We ran GGA-PBE on orthorhombic PbHgSeTe (Pmm2, No. 25) (remark: without LO-TO splitting) and found that its highest zone-center phonon is 127 cm⁻¹. When AlScSi2O7 (C2) is calculated with SevenNet-0 (machine-learned potential), the volume is 10.7 Å³ per atom. When tetragonal HfTa₂Nb₂N₅ (I4mm, No. 107) (+0.8% biaxial strain in the (001) plane) is calculated with MACE-MPA-0 (machine-learned potential), the energy relative to the unstrained cell is 2.493 meV/atom and the mean in-plane stress, positive in tension is 4.393 GPa. We ran DFT-LDA on hexagonal In₃P₂As (P6₃mc, No. 186) (remark: doubtful: the gap is so narrow that the bands may be inverted) and found that its electron effective mass is 0.02 electron masses. When tetragonal RbBa₂V₃O₁₀ (P4/mmm, No. 123) is calculated with PBE+U, the magnetic moment is 0.00 μB per atom. When anatase-type ZrO2 (I41/amd) is calculated with vdW-DF-C09, the volume is 14.3 Å³ per atom. Experimentally, ZrO2 (P21/c) has a volume of 11.74 Å³/atom (diffraction). When rhombohedral Sn₂Si₃Ge₅ (R3m, No. 160) (-4.5% uniaxial strain along [1-100]) is calculated with GGA-PBE, the lattice constant c is 51.15 Å, the density is 4.648 g/cm³, the mean distance to the nearest neighbour is 2.465 Å, the shortest distance from Ge to its first shell of neighbours is 2.434 Å, the longest distance from Ge to its first shell of neighbours is 2.592 Å and the mean transverse strain is 1.137 %. We ran r²SCAN on orthorhombic Ta₂SiGe (Immm, No. 71) and found that its lattice constant a is 3.591 Å, its lattice constant b is 4.755 Å, its lattice constant c is 7.570 Å, its density is 11.89 g/cm³ and its mean distance to the nearest neighbour is 2.586 Å. When trigonal GeSi₃C₃Sn (P3m1, No. 156) (at 6 GPa) is calculated with WC, the theoretical band gap is 0.00 eV. When orthorhombic KV₂O₅ (Pmmn, No. 59) is calculated with MACE-MPA-0 (machine-learned potential), the lowest optical phonon at the zone centre (negative if imaginary) is -172.7 cm⁻¹. We ran GW (G0W0 from PBEsol) on cubic ZnS (+1% biaxial strain in the (001) plane, other dimensions held) and found that its theoretical smallest direct gap is 3.213 eV. In experiments on unstrained ZnS (sphalerite, F-43m), the band gap is 3.6 eV (at Γ). When monoclinic Cr₂F₅ (C2/c, No. 15) is calculated with WC (remark: doubtful: it includes the strain energy of another functional's geometry), the formation energy is -2.39 eV per atom. When tetragonal HfZrO₄ (P4̄m2, No. 115) is calculated with PW91 (remark: doubtful: it includes the strain energy of another functional's geometry), the formation energy is -3.56 eV per atom. When rutile GeO₂ (P4₂/mnm, No. 136) (+2% biaxial strain in the (001) plane) is calculated with GGA-PBE, the energy relative to the unstrained cell is 6.369 meV/atom and the mean in-plane stress, positive in tension is 5.364 GPa. When Si3CO8 (C2) is calculated with SevenNet-0 (machine-learned potential) (remark: without LO-TO splitting), the highest zone-center phonon is 1146 cm⁻¹. We ran GGA-PBEsol on tetragonal TaAl (P4/mmm, No. 123) and found that its lattice constant a is 2.803 Å, its lattice constant c is 4.171 Å, its density is 10.53 g/cm³, its mean distance to the nearest neighbour is 2.803 Å, its shortest distance from Ta to its first shell of neighbours is 2.803 Å and its longest distance from Ta to its first shell of neighbours is 2.877 Å. When CoAuCuIn (F-43m) (-3.6% biaxial strain in the (110) plane, other dimensions held) is calculated with GGA-PBE, the theoretical band gap is 0.00 eV. We ran PET-MAD-S 1.6 (machine-learned potential) on cubic As (Pm3̄m, No. 221) and found that its longitudinal speed of sound in a polycrystal is 4.197 km/s, its transverse speed of sound in a polycrystal is 2.110 km/s and its elastic Debye temperature is 259.7 K. In experiments on As (R-3m), the Debye temperature is 285 K (approximate value). When tetragonal Sn₅STe₄ (I4/mmm, No. 139) is calculated with GGA-PBE, the formation energy is -0.28 eV per atom. When monoclinic HfSnO₄ (P2₁/m, No. 11) is calculated with GGA-PBEsol, the theoretical band gap is 2.72 eV. When tetragonal MgGeSn₄O₆ (P4mm, No. 99) (at 3 GPa) is calculated with rev-vdW-DF2, the electron effective mass is 0.29 electron masses. When spinel Ga₂ZnO₄ is calculated with DFT-LDA (remark: doubtful: it includes the strain energy of another functional's geometry), the formation energy is -2.03 eV per atom. We ran rev-vdW-DF2 on hexagonal WSbI (P6̄m2, No. 187) and found that its density is 9.891 g/cm³, its mean distance to the nearest neighbour is 2.809 Å, its lattice constant a is 3.371 Å, its lattice constant c is 14.75 Å and its mean distance from the Sb site to its 3 nearest neighbours is 2.795 Å. When hexagonal TiW₃C₂ (P6₃/mmc, No. 194) (on the lattice of HfW3C2) is calculated with GGA-PBE, the density of states within about 0.4 eV of the Fermi level is 0.809 states/eV per atom. We ran GGA-PBEsol on rhombohedral Nb₇Cu₆ (R3̄m, No. 166) and found that its density is 8.987 g/cm³, its mean distance to the nearest neighbour is 2.554 Å, its lattice constant a is 4.913 Å, its lattice constant c is 27.36 Å and its mean distance from the Cu site to its 12 nearest neighbours is 2.699 Å. When rhombohedral Ge₃BiGaTe₆ (R3m, No. 160) (-2.4% biaxial strain in the (0001) plane) is calculated with rev-vdW-DF2, the theoretical band gap is 0.00 eV. We ran GGA-PBEsol on Zr2SiGeO8 (I-4) and found that its lattice constant a is 4.805 Å, its lattice constant c is 10.50 Å, its density is 5.631 g/cm³ and its mean distance to the nearest neighbour is 1.790 Å. We ran SevenNet-0 (machine-learned potential) on monoclinic W₂MoGeSi₅ (Cm, No. 8) and found that its bulk modulus is 203 GPa. When tetragonal SnSiO₄ (P4̄2₁m, No. 113) is calculated with GGA-PBE, the static dielectric constant is 17.3. We ran HSE on orthorhombic Sr₄Fe₄O₁₁ (Cmmm, No. 65) and found that its magnetic moment is 0.95 μB per atom. When trigonal K₂PdC₂ (P3̄m1, No. 164) is calculated with GGA-PBE, the lowest optical phonon at the zone centre (negative if imaginary) is 52.09 cm⁻¹. When cubic TaMoW₂ (F4̄3m, No. 216) is calculated with GGA-PBEsol, the density of states within about 0.2 eV of the Fermi level is 0.423 states/eV per atom, the mean Fermi velocity is 7.629 10⁵ m/s, the shear modulus (Hill average) is 128.0 GPa, the Young's modulus (Hill average) is 334.3 GPa, the elastic constant C11 is 491.1 GPa and the elastic constant C12 is 184.4 GPa.